DFT results

Au7KRb2 [#164] was studied in r²SCAN, where its net magnetic moment equals 0.0 μB/atom. Na4Se4Si [#114] was studied in PBE, where its density equals 3.05 g/cm³, its energy above competing phases equals -6 meV/atom and its cohesive energy equals 3.12 eV/atom. FeMnN3Si [#9] was studied in r²SCAN, where its density equals 4.68 g/cm³ and its cohesive energy equals 5.21 eV/atom. Cs2S6SiTi [#2] was studied in r²SCAN+rVV10, where its volume equals 29 Å³/atom. Ta2BS2 [P-3m1] was studied in r²SCAN, where its volume equals 17 Å³/atom. PbBr2 [P-62m] was studied in r²SCAN, where its volume equals 30 Å³/atom. In experiments on PbBr2 (Pnma), the volume is 30.34 Å³/atom (diffraction). Within evGW0, Be3MgO4 [#31] is found to have a computed band gap of 9.6 eV. BrO3Sr2V [#59] was studied in r²SCAN+U+rVV10, where its density equals 5.04 g/cm³ and its energy above competing phases equals -8 meV/atom.